ordered Ga0.8Al0.2P (I-4m2) was studied in PET-MAD-S 1.6 (machine-learned potential), where its formation energy equals -0.6 eV/atom.

A two-dimensional crystal of 2H-tantalum disulphide (3 layers) was studied in r2SCAN, where its work function equals 6.1 eV. Measurements on TaS2 (P63/mmc) find a work function of 5.6 eV.

Within PBEsol+D3(BJ)+SOC, a two-dimensional crystal of CuSe (cupric selenide) (P4/nmm) (3 layers) is found to have a density of states within about 0.2 eV of the Fermi level of 0.679 states/eV per atom.

Within HSE06@PBE, a two-dimensional crystal of BiCaFS2 (P4/nmm) (2 layers) (remark: doubtful: the k-points may have missed a band edge, or a crossing of bands) is found to have an electron affinity of 4.2 eV.

AlB3P2As2 (R3m) was studied in LDA (remark: without LO-TO splitting), where its highest zone-center phonon frequency equals 757 cm-1.

Within AM05, the (0001) surface of beta-Si3N4 (P63/m) (7.3 Å film) is found to have an electron affinity of 3.9 eV. Measurements on Si3N4 (amorphous) find an electron affinity of 2.1 eV.

Within PBE, a two-dimensional crystal of BrGe2P is found to have an ionization energy of 5.5 eV.

The (010) surface of orthorhombic PtSi (Pnma) (5.4 Å film) was studied in PBEsol, where its work function equals 4.9 eV. Experiment gives PtSi (Pnma) a work function of 4.97 eV.